Calculated properties

formula	symmetry	system	theory	calculated bandgap [eV]	measured
LiCuTi4S8	F-43m	-	PBEsol	0.0	-
SnTe2(001)	Pa-3	3.7 Å film	r2SCAN	0.0	-
SiGe7	P-43m	-	PBEsol	0.2	-
GaAl5P6	Pmm2	-	PBE0	3.0	-
2H-WTe2	-	-	HSEsol	1.2	WTe2 (1T', 6-layer polytype): band gap = 0.06 eV (quantum spin Hall monolayer on bilayer graphene/6H-SiC, scanning tunneling spectroscopy)
MgAl7	R-3m	-	revPBE+D3(BJ)	0.0	-
NbP(110)	I4_1md	8.3 Å film	PW91	0.0	bulk NbP (non-centrosymmetric tetragonal, I41md): band gap = 0 eV (metallic, no gap)
BCT-ZnO(100)	-	8.3 Å film	HSE06@PBE	2.9	bulk ZnO (wurtzite, P63mc): band gap = 3.35 eV (300 K, direct)
W2MoS3Se3	Cm	2D sheet, 2 layers	HSE06	1.8	-
RbKZn2F6	Fm-3m	-	PBEsol	3.4	-
Sr3ZrNb2O9	P-3m1	-	PBE	0.0	-
Ga2S3	Imm2	(100) surface, 7.3 Å film	LDA	2.2	bulk Ga2S3 (Cc): band gap = 3.2 eV